According to DFT (PBEsol), rocksalt PbTe in Fm-3m (biaxial ε∥ = +1%, (001) plane) has a volume per atom of 34.1 Å³/atom. Experiment gives unstrained PbTe (Fm-3m) a volume of 33.90 Å³/atom (diffraction).